Calculations on SrMgNi(PO4)2 (space group P-1, no. 2) with r²SCAN+U yield a spin-spiral stabilization energy relative to the most stable collinear configuration of 0.0 meV per magnetic atom, a magnitude of the spin-spiral wave vector q of 0 ° per nm and a canting angle from collinear alignment of the spin spiral's closest spins that rotate relative to each other of 0.00 °.
Calculations on ilmenite-type MgGeO3 (space group R-3) with hybrid DFT (HSE06) yield a calculated smallest valence-to-conduction band separation at the same k-point of 5.75 eV and a bandgap calculated with spin–orbit coupling (SOC) of 5.63 eV. In the lab, MgGeO3 (Pbca) shows an optical gap of 5.68 eV (polycrystal, 295 K, diffuse reflectance).
With DFT (r2SCAN), we obtain for Cu2InBS4 (space group I-42m) a shear elastic modulus of 40 GPa and a Young's modulus of 106 GPa.
Calculations on LaTeCl (space group P4/nmm, no. 129) with r²SCAN+rVV10 yield a r2SCAN-BTE phonon thermal conductivity at room temperature, maximised over all directions of 4.59 W/mK.
Calculations on AgHg2AlTe4 (silver mercury aluminum telluride) (space group I-42m, no. 121) with HSEsol yield a volume of 31.8 Å³/atom.
With DFT (PBEsol), we obtain for the Ca-Cu-Al compound CaCu2Al3 (space group P6/mmm, no. 191) a resistivity ρ at 300 K of 9.2 μΩ·cm.
Calculations on rock-salt ScC (space group Fm-3m) with DFT (r2SCAN) yield a total magnetic moment per atom of 0.00 μB/atom.
Calculations on InBrF2 (space group C2/m, no. 12) with an optimally tuned hybrid (PBE-based) yield an optimally tuned α_SR of 42.8 % and a Wannier function spread (tuning orbital) of 1.61 Å².